Calculated properties

In the lab, FeSmO3 (Pnma) shows a volume of 11.63 Å³/atom (diffraction). According to AM05, orthoferrite FeSmO₃ [Pnma, #62] has a volume of 11.4 Å³/atom.